First-principles data

With r2SCAN+rVV10, we obtain for rubidium tetrabromozincate [Pnma, #62] a heat of formation of -1.62 eV/atom. With r²SCAN, we obtain for Hf2In5 [P4/mbm, #127] a real part of the relative permittivity at 633 nm of 0.43 and an ε″(633 nm) of 21. With r²SCAN, we obtain for LiScIn4S8 [R3m] a DOS effective mass md* of the conduction band of 0.18 m_0, a conduction-band effective DOS at room temperature of 2e+18 cm^-3, a CB1–CB2 separation of 0.62 eV, a hole effective mass of 1.8 m_0, a density of states effective mass of holes of 2.9 m_0 and a 300 K effective density of valence-band states NV of 1.2e+20 cm^-3. Calculations on C16H16 [P2_1/c, #14] with r2SCAN+rVV10 yield a splitting of the top two valence bands of 0.00 eV. Calculations on Rb2PuO2Cl4 [C2/m] with r2SCAN+U yield a magnetization of 0.095 T. Calculations on Ti2WFe [P4/mmm, #123] with r²SCAN yield an average Bader volume of Ti of 10.2 Å³, an average Bader volume of W of 21.7 Å³ and an average Bader volume of Fe of 17.1 Å³. Calculations on C10H8Br2Fe [P2_1, #4] with HSE06 yield a computed min. direct gap of 4.88 eV and a computed band gap with SOC of 4.77 eV. Calculations on LaRuSn3 [Pm-3n, #223] with r²SCAN yield an average volume per atom of 23.7 Å³ per atom. In experiments on LaRuSn3 (Pm-3n), the volume is 23.34 Å³/atom (diffraction). Calculations on Hg4OF6 [P6_3mc, #186] with r²SCAN yield an average volume per atom of 14.3 Å³ per atom. In experiments on Hg4OF6 (P63mc), the volume is 14.19 Å³/atom (diffraction). With r2SCAN+rVV10, we obtain for RbAs4O6F [P6/mmm, #191] a heat of formation of -1.51 eV/atom. Calculations on K2PrBiS4 [P2/m, #10] with r2SCAN+rVV10 (remark: 4f levels left out) yield a formation energy relative to the convex hull of 0.0 meV per atom, a mass density of 4.22 g/cm3 and a heat of formation with spin-orbit effects included of -1.505 eV/atom. Calculations on Cs2SCl6 [Fm-3m, #225] with r2SCAN+rVV10 yield a minimum sulfur–chlorine bond distance d_min of 2.34 Å and a minimum cesium–chlorine bond distance d_min of 3.58 Å. With r²SCAN, we obtain for Sc2NiP [Amm2] an average Sc Bader charge of 1.56 e, an average Ni Bader charge of -1.39 e and an average P Bader charge of -1.73 e. With r2SCAN+rVV10, we obtain for bismuth phosphide [C2/m, #12] an interband ε2 at 3 eV of 11 and an interband ε2 at 5 eV of 8.5. With HSE06, we obtain for BaPtH4 [Immm, #71] a computed band gap Eg of 2.91 eV. With r2SCAN+rVV10, we obtain for ordered W0.25Mo0.75Se2 [P-6m2, #187] an in-plane electron effective mass m*ab of 0.64 m_0 and an effective electron mass in the c direction of 0.91 m_0.